Simulation summary

Q: What does r2SCAN give for Pb4ZnS4Se in No. 160?
A: The formation energy is -0.55 eV/atom.

Q: What does HSE12 give for Mg6AlGa in No. 123?
A: The calculated band gap is 0.00 eV.

Task: estimate the AM05 result for SnGe2SiO8 in Cmmm.
Answer: hole mass (harmonic mean over directions) 1.375 m_e

Q: What does MACE-MPA-0 (machine-learned potential) give for antiperovskite Ti3InN (under uniaxial strain of +4.5% in the [001] direction)?
A: The volume is 15.2 Å³/atom.

Q: What does HISS+SOC give for Ta3Nb4 in No. 139 (-0.8% biaxial strain parallel to (001))?
A: The volume is 17.8 Å³/atom.

Q: What does r2SCAN give for Mg3VO4 in No. 13 (-3.6% biaxial strain parallel to (100))?
A: The lowest optical phonon at the zone centre (negative if imaginary) is 206.9 cm⁻¹.

Q: What does PET-OMat-S (machine-learned potential) give for LaRhNiGa2 in No. 119?
A: The formation energy is -0.65 eV/atom.

Q: What does LDA give for MoCo3 in No. 221?
A: The volume is 10.8 Å³/atom.
In the lab, MoCo3 (P63/mmc) shows a volume of 11.69 Å³/atom (diffraction).